Simulation summary

When paraelectric LiNbO$_{3}$ (+3% biaxial strain in the (0001) plane) is calculated with HSE06@PBE, the theoretical band gap is 4.46 eV. Experiment gives unstrained LiNbO3 (R3c) a band gap of 4.09 eV (UV absorption edge). We ran HSE03 on ScN (space group P6$_{3}$mc) (on the lattice of InN) and found that its theoretical band gap is 3.84 eV. Experiment gives unstrained ScN (Fm-3m) a band gap of 0.9 eV. When ordered Sc$_{0.5}$In$_{0.5}$N (space group P4/mmm) is calculated with PBE, the theoretical band gap is 0.73 eV. When TaVRe (space group Imma) (+2% uniaxial strain along [001]) is calculated with r2SCAN, the theoretical band gap is 0.00 eV. When R-Nb2O5 (space group C2/m) (+1% uniaxial strain along [100]) is calculated with HSE06@PBE, the theoretical band gap is 4.06 eV. As measured, unstrained Nb2O5 (amorphous) has a band gap of 3.4 eV. We ran PBE+D3(BJ) on ordered AlSb$_{0.5}$As$_{0.5}$ (space group P3m1) and found that its theoretical band gap is 0.34 eV. When SnSSe (space group P2$_{1}$/m) is calculated with r2SCAN+D3(BJ), the theoretical band gap is 1.07 eV. In experiments on SnSSe (alloy, P-3m1), the band gap is 1.59 eV (nanostructure, diffuse reflectance). We ran LDA on ordered CdS$_{0.5}$Se$_{0.5}$ (space group R3m) and found that its theoretical band gap is 0.53 eV. We ran PBE0 on HfSSe (space group P3m1) (at 1 GPa) and found that its theoretical band gap is 2.01 eV. When an ultrathin sheet of ordered InSe$_{0.5}$S$_{0.5}$ (+1.2% uniaxial strain along a shortest lattice vector) is calculated with PBE, the theoretical band gap is 1.49 eV. We ran r2SCAN on MoNb2N3 (space group P-3m1) and found that its theoretical band gap is 0.00 eV. When Co6PtNi (space group P-6m2) (+2% uniaxial strain along [11-20], other dimensions held) is calculated with PBEsol, the theoretical band gap is 0.00 eV.